First-principles data

[PET-OMAD-S (machine-learned potential)] titanium platinum silicide (TiPtSi) (#62), +1.6% biaxial strain in the (001) plane (remark: without LO-TO splitting): ω_max(Γ) = 426 1/cm
[B3LYP] TiGeSi4N8 (F-43m): theoretical E_g = 4.80 eV
[GGA-PBEsol] ZrCoAs (F-43m): static ε_r = 26.6
[SCAN] gold indium selenide (AuInSe2) (#156): electronic density of states near the Fermi level (within about 0.2 eV) = 0.170 states/eV per atom
[GGA-PBE] zirconium platinum silicide (ZrPtSi2) (#51): electronic density of states near the Fermi level (within about 0.2 eV) = 0.570 states/eV per atom
[GLLB-SC] magnesium mercury zinc sulfide (MgHg2ZnS4) (#156): CBM effective mass = 0.15 mₑ
[LAK] La3YO6 (P3m1), -3% uniaxial strain along [1-100] (remark: doubtful): CBM effective mass = 1.33 mₑ
[r²SCAN] lanthanum scandium oxide (LaScO3) (#156), at 4 GPa: V/N = 13.5 Å3/atom; vs observed: LaScO3 (Pnma) at ambient pressure: volume 13.31 Å³/atom (diffraction)
[GGA-PBE] ZrSn3S8 (R-3m): CBM effective mass = 0.43 mₑ
[CHGNet 0.3.0 (machine-learned potential)] BaSnO3 (I4/m): V/N = 17.9 Å3/atom; vs observed: BaSnO3 (Pm-3m): volume 13.87 Å³/atom (diffraction)
[GGA-PBE] magnesium zinc tin oxide (MgZnSn4O10) (#38): bulk elastic modulus = 134 GPa
[PET-OMat-S (machine-learned potential)] intermetallic MgAl (#166): V/N = 19.4 Å3/atom